First-principles data

K3NaO (potassium sodium oxide) in Pm-3m by HSE06 hybrid DFT → computed least direct gap 0.82 eV
AcZrNbO6 in P-31c by PBE0 → computed least direct gap 6.26 eV, computed band gap with spin-orbit coupling 6.12 eV, density 6.25 g/cm³, energy above competing phases 39 meV/atom
Ca3Zr2Ta2O12 (calcium zirconium tantalum oxide) in P-1 by HSE06 hybrid DFT → computed least direct gap 4.79 eV, computed band gap with spin-orbit coupling 4.74 eV
LaAlN2 (lanthanum aluminum nitride) in I-42d by HSE06 hybrid DFT → computed least direct gap 3.39 eV, computed band gap with spin-orbit coupling 3.17 eV
LaAg2O4 (lanthanum silver oxide) in C2/c by r2SCAN meta-GGA → computed least direct gap 0.57 eV
KInSnP2 in R3m by HSE06 hybrid DFT → computed least direct gap 1.26 eV
TlAgGeTe3 in Cc by HSE06 hybrid DFT → computed least direct gap 1.13 eV, computed band gap with spin-orbit coupling 0.85 eV
Li5ErO4 (lithium erbium oxide) in P2/c by HSE06 hybrid DFT (remark: 4f levels left out) → computed least direct gap 6.92 eV
ordered Mg0.5Cd0.5Te in P-4m2 by HSE06 hybrid DFT → computed least direct gap 2.37 eV, computed band gap with spin-orbit coupling 2.08 eV
trifluorosulfonium tetrafluoroborate in P213 by HSE06 hybrid DFT → computed least direct gap 7.47 eV
Li2PrGaS4 in I-42m by HSE06 hybrid DFT (remark: 4f levels left out) → computed least direct gap 3.09 eV, computed band gap with spin-orbit coupling 3.02 eV
potassium iodide in P63/mmc by HSE06 hybrid DFT → computed least direct gap 4.85 eV [measured: KI (rocksalt, Fm-3m): band gap = 6.2 eV]
Ga4SiSe4 in I-4 by HSEsol → computed least direct gap 2.36 eV, computed band gap with spin-orbit coupling 2.25 eV, density 4.86 g/cm³, energy above competing phases 39 meV/atom
KCuTe (potassium copper telluride) in P63/mmc by HSE06 hybrid DFT → computed least direct gap 1.75 eV
CdZn2I6 (cadmium zinc iodide) in Fdd2 by HSE06 hybrid DFT → computed least direct gap 4.03 eV
Ag3Ge5As6 in I-43m by HSE06 hybrid DFT → computed least direct gap 0.97 eV, density 6.11 g/cm³, energy above competing phases 10 meV/atom